Simulation summary

Calculations on Ba2BN2Cl [No. 166] with PET-OMAD-S (machine-learned potential) yield a lowest optical phonon frequency at Γ (imaginary shown as negative) of 31.36 cm⁻¹. With DFT-PBEsol, we obtain for HfTaGaC [P-3m1] (-0.5% biaxial strain in the (11-20) plane) (remark: without LO-TO splitting) a top zone-centre optical mode of 672 cm⁻¹. With DFT-HSE06, we obtain for Mg3STe2 [No. 164] (ε_biax = +1% in the (10-10) plane) (remark: without LO-TO splitting) a top zone-centre optical mode of 305 cm⁻¹. Calculations on cubic Laves phase Cr2Nb with N12-SX yield an average DOS within approximately ±0.2 eV of the Fermi level of 0.533 states/eV per atom. With DFT-PBEsol, we obtain for Ra4AsP3H4 [No. 160] a mean atomic volume of 26.2 Å3/atom. Calculations on B2PSb [No. 122] with DFT-HSE06 yield a calculated band-gap energy of 1.54 eV. Calculations on BaRh2Sb2 [I4/mmm] with DFT-HSE06 yield a calculated band-gap energy of 0.00 eV. With DFT-HSE06, we obtain for InAu5 [No. 12] a calculated band-gap energy of 0.00 eV. With SevenNet-l3i5 (machine-learned potential), we obtain for AgTi2 [No. 139] (remark: without LO-TO splitting) a top zone-centre optical mode of 271 cm⁻¹. With PET-OMat-S+D3(BJ) (machine-learned potential), we obtain for chalcostibite CuSbS2 (remark: without LO-TO splitting) a top zone-centre optical mode of 353 cm⁻¹. In the lab, CuSbS2 (chalcostibite, Pnma) shows a highest zone-centre phonon of 335 cm⁻¹ (film, Raman). Calculations on ordered HfPtSe3.5Te0.5 [No. 156] with r²SCAN+rVV10 yield a lowest optical phonon frequency at Γ (imaginary shown as negative) of 16.02 cm⁻¹. Calculations on BaAu2ZnGa [I-4m2] with DFT (LDA) yield an average DOS within approximately ±0.2 eV of the Fermi level of 0.495 states/eV per atom. Calculations on ordered Hg0.5Zn0.5Se0.75Te0.25 [No. 160] with Stillinger-Weber (force field) yield a lowest optical phonon frequency at Γ (imaginary shown as negative) of 35.99 cm⁻¹. Calculations on ZrSn2Se6 [No. 148] (ε_biax = -1.2% in the (0001) plane) with r²SCAN+D3(BJ) yield a mean atomic volume of 26.1 Å3/atom. With DFT-HSE06, we obtain for Pd2LaSi [No. 166] an average DOS within approximately ±0.2 eV of the Fermi level of 0.398 states/eV per atom, a mean Fermi speed of 7.072 10⁵ m/s, a G_VRH of 23.53 GPa, an E_VRH of 65.59 GPa, an elastic stiffness c11 of 158.9 GPa and an elastic stiffness c12 of 85.19 GPa. Calculations on Al2ScSi2 [No. 164] with PET-MAD-S 1.6 (machine-learned potential) yield a mean atomic volume of 18.4 Å3/atom. With DFT-PBEsol, we obtain for ZnRb2GeS4 [No. 121] a hole conductivity effective mass (directional harmonic mean) of 0.753 m0, a G_VRH of 15.79 GPa, an E_VRH of 39.88 GPa, an elastic stiffness c11 of 48.47 GPa and an elastic stiffness c12 of 13.64 GPa. Calculations on YIn2ScN4 [No. 160] with rev-vdW-DF2 yield a mean atomic volume of 12.9 Å3/atom. Calculations on Zn2Cu4Y [No. 139] (ε_biax = +2.25% in the (001) plane) with DFT (LDA) yield a mean atomic volume of 13.9 Å3/atom. With PET-OMAD-S (machine-learned potential), we obtain for SnCaO3 [No. 148] (ε_biax = -1% in the (0001) plane) an E_strained − E_unstrained of 2.348 meV/atom and an avg. in-plane stress (+ = tension) of -2.838 GPa. Calculations on ZnS [No. 156] (under +5.4% shear between [0001] and [1-100]) with DFT-PBEsol yield a lowest optical phonon frequency at Γ (imaginary shown as negative) of 32.42 cm⁻¹, a mean high-frequency relative permittivity of 6.082 and a directionally averaged long-wavelength refractive index of 2.466. In experiments on unstrained ZnS (phase not stated), the electronic permittivity is 5.07 (square of refractive index, labelled sodium D line) and the refractive index is 2.35 (visible to near-IR). With DFT-PBEsol, we obtain for ordered Cs0.5Rb0.5H2N [No. 6] (ε_biax = +1.5% in the (001) plane) an E_strained − E_unstrained of 0.387 meV/atom and an avg. in-plane stress (+ = tension) of 0.220 GPa. Calculations on AlBAs2 [No. 160] (ε_biax = +1% in the (0001) plane) with TPSS yield an E_strained − E_unstrained of 2.043 meV/atom and an avg. in-plane stress (+ = tension) of 1.752 GPa. Calculations on PbTe [No. 194] (ε_biax = +1.2% in the (11-20) plane) with GFN1-xTB (tight binding) yield a lowest optical phonon frequency at Γ (imaginary shown as negative) of 46.15 cm⁻¹. With RPA@r²SCAN, we obtain for AlNiSb [No. 216] an E_f of -0.35 eV atom⁻¹. With DFT-PBEsol, we obtain for TaRu3Ge2 [P4/mmm] (+0.8% uniaxial strain along [001]) an a-axis length of 2.983 angstrom, a c lattice constant of 9.529 angstrom, a crystallographic density D_x of 12.32 g cm⁻³, a mean nearest-neighbour distance of 2.602 angstrom, a minimum first-shell coordination distance d_min of Ge of 2.561 angstrom and a distance from germanium to the furthest atom in its first coordination sphere of 2.609 angstrom. Calculations on ordered FeSn0.5Si1.5 [No. 107] with PET-OMat-S (machine-learned potential) yield an E_f of -0.15 eV atom⁻¹. Calculations on beta-WB [Cmcm] (-2.4% uniaxial strain along [010]) with DFT-HSE06 yield a calculated band-gap energy of 0.00 eV. In the lab, unstrained WB (Cmcm) shows a band gap of 0 eV (a metal, no gap). Calculations on AlInO3 [No. 31] with DFT-r2SCAN yield an effective mass of electrons of 0.39 m0. Calculations on AgAuMg2 [No. 123] with r²SCAN+rVV10 yield an E_f of -0.42 eV atom⁻¹. With DFT-HSE06, we obtain for Mg2BN2Br [No. 15] an E_f of -1.17 eV atom⁻¹. With DFT-r2SCAN, we obtain for InCuPtHf [No. 216] an E_f of -0.62 eV atom⁻¹.